Compound  Space group  System  Method  Remark  Volume per atom [Å³/atom]  lab value
ZrNbO4  R-3m, No. 166  ε_[11-20] = -0.75%, uniaxial  PET-OMat-S (machine-learned potential)  -  10.9  -
Zn2CdSnO4  P4mm, No. 99  -  PBE+D3  -  15.1  -
Sr2AlTaO6  P4/mmm, No. 123  +1.5% (110) biaxial strain  DFT-r2SCAN  -  12.3  -
Hf6CN5  C2/m  +0.8% uniaxial strain along [100]  PET-OMAD-S (machine-learned potential)  -  11.6  -
Ruddlesden-Popper Sr2SnO4  I4/mmm  +1.6% biaxial strain in the (110) plane  PET-OMAD-S (machine-learned potential)  -  15.0  -
Mg2PbBiBr3  P4/mmm, No. 123  -  PET-OMat-S (machine-learned potential)  -  31.9  -
Ba6In2NF  Fm-3m  -2.4% uniaxial strain along [001]  PET-MAD-S 1.6 (machine-learned potential)  -  34.0  -
defect chalcopyrite ZnGa2S4  -  -  DFT-PBEsol  -  20.6  -
Pt6Ge2Si  P-6, No. 174  -  DFT-PBEsol  -  15.0  -
Ti2TaNbCo8  R3m, No. 160  ε_[11-20] = +3%, uniaxial  MACE-MPA-0 (machine-learned potential)  -  12.7  -
NiSi  Pmmn, No. 59  -  DFT-PBE  -  11.7  NiSi (Pnma): volume = 12.10 Å³/atom (diffraction)
ordered Al0.5In0.5N  P4/mmm, No. 123  -  PET-OMAD-S (machine-learned potential)  -  10.7  -
ordered Zr0.4Ti0.6N  C2/m, No. 12  +1.5% (001) biaxial strain  DFT (LDA)  -  10.3  -
CaCd2Zn3O6  P3m1, No. 156  -  PET-OMat-S (machine-learned potential)  -  14.8  -
Ge2Si  C2/m, No. 12  +1% (001) biaxial strain  Tersoff (force field)  -  22.0  -
Na2Li2TeSe3  P3m1, No. 156  under 0.5 GPa  DFT-r2SCAN  -  23.5  -
PdAgAuIn  P3m1  -  DFT-PBE  -  18.6  -
Fe3Co2Ni7  P-4m2, No. 115  +1.2% (001) biaxial strain  DFT-PBEsol  -  10.7  -
C3Si5  P3m1, No. 156  -  DFT-r2SCAN  -  12.2  -
MnFeTe2  P-3m1, No. 164  ε_[0001] = +1%, uniaxial  DFT-PBE  -  19.9  -
Ba3TaRu2O9  P4/mmm, No. 123  -  DFT-PBE  not the ground state  13.6  -
LiBaGaF6  P-31m, No. 162  -  PET-MAD-S 1.6 (machine-learned potential)  -  14.0  -
Heusler MnCo2Sb  Fm-3m  -  DFT-PBEsol  -  13.0  -
ordered PdSe0.75S1.25  R3, No. 146  -0.8% (0001) biaxial strain  PET-OMAD-S (machine-learned potential)  -  17.6  -